Crystal	Space group	Case	expt.	Functional	Remark	Result
In3GaSe3S	P3m1	at p = 4 GPa	-	PET-OMat-S+D3(BJ) (machine-learned potential)	without LO-TO splitting	top zone-centre optical mode 295 1/cm
Rb2TlCrF6	Fm-3m	-	-	PBE+U	-	net spin moment 0.30 μB/atom
TaMn4Al8	I4/mmm	-	-	PBE	-	formation energy per atom -0.24 eV/atom
Hf5NiSb3	P63/mcm	-	-	PBE	-	net spin moment 0.00 μB/atom
Ge4SSe2Te	Pm	-	-	PBE0@PBE	-	calculated band gap Eg 1.75 eV
CrPCl	P-6m2	at p = 6 GPa	-	LDA	-	net spin moment 0.70 μB/atom
CdMnTe2	Cm	-0.75% [010] uniaxial strain	-	PBEsol	doubtful	hole conductivity effective mass (directional harmonic mean) 0.354 mₑ
MnFe2PdNi2	Cm	-1.2% equibiaxial strain in (001)	-	PBEsol	-	volume 11.7 A^3/atom
zircon-type scandium orthophosphate	-	-0.75% [110] uniaxial strain	-	PBEsol	doubtful	hole conductivity effective mass (directional harmonic mean) 2.405 mₑ
TaNbMoP3	P-6	-	-	PET-OMAD-S (machine-learned potential)	-	bulk modulus B0 196 GPa
Pd3Nb2S8	Pbam	-	-	PET-OMat-S+D3(BJ) (machine-learned potential)	-	G_Hill 23.98 GPa; Young's modulus (Voigt–Reuss–Hill average) 59.31 GPa; Poisson's ratio (Hill) 0.237; longitudinal wave velocity of the polycrystalline aggregate 3.704 km s⁻¹; transverse elastic wave velocity in the polycrystal 2.175 km s⁻¹; Debye characteristic temperature from elastic data 268.1 K
Cs2SnBrClI4	I4mm	-	-	r2SCAN	-	volume 42.7 A^3/atom
SnS2	-	sheet	-	MS2	-	IP 7.06 eV
ruthenium tribromide	P63/mcm	-1.2% equibiaxial strain in (0001)	unstrained RuBr3 (P63/mcm): a = 6.487, c = 5.859 Å (293 K, diffraction); unstrained RuBr3 (hexagonal, P63/mcm): density = 5.3 g/cm³	r2SCAN+D3(BJ)	-	a 6.377 Å; cell parameter along the c axis 5.825 Å; ρ_calc 5.516 g/cm^3; average nearest-neighbour interatomic distance 2.495 Å; smallest first-neighbour distance of ruthenium 2.495 Å; longest Ru–X distance (X = first-shell neighbor) 2.495 Å
NbVO5	Cm	+2.4% (010) biaxial strain, out-of-plane dimension fixed	-	MACE-MPA-0 (machine-learned potential)	-	elastic strain energy 11.22 meV/atom; mean biaxial stress (tension positive) 5.031 GPa
copper monoselenide	P42/mmc	-	CuSe (P63/mmc): volume = 19.31 Å³/atom (diffraction)	PBEsol+D3	-	volume 19.8 A^3/atom
Sn2Ge2SSe3	-	sheet, +1% biaxial strain in its plane	-	HSEsol	-	calculated smallest direct gap 1.593 eV
TiRu2Al	Fm-3m	on the lattice of TiNi2Al	-	PBEsol	-	elastic stiffness coefficient c44 138.1 GPa; Poisson's ratio (Hill) 0.328; longitudinal wave velocity of the polycrystalline aggregate 7.499 km s⁻¹; transverse elastic wave velocity in the polycrystal 3.797 km s⁻¹; Debye characteristic temperature from elastic data 547.8 K
Sr2HfTiO6	Amm2	+2.4% [100] uniaxial strain, lateral dimensions fixed	-	r2SCAN	-	effective mass of electrons 2.40 mₑ
ordered Sn0.1Si0.4Ge0.5	I-4m2	-	-	HSE06	-	calculated band gap Eg 0.89 eV
ZnSiO3	Ibam	+3% biaxial strain in the (001) plane	unstrained ZnSiO3 (C2/c): volume = 11.05 Å³/atom (diffraction)	PBEsol	-	volume 14.7 A^3/atom
ordered Ga0.5Al0.5P	P3m1	at p = 1.5 GPa	-	PW91	without LO-TO splitting	top zone-centre optical mode 435 1/cm
In5PAs2Sb2	R3m	+2% biaxial strain in the (0001) plane, other dimensions held	-	PBE	-	elastic strain energy 7.880 meV/atom; mean biaxial stress (tension positive) 1.915 GPa
MnFeNi2	P4/mmm	-	-	PBEsol	not the ground state	volume 10.7 A^3/atom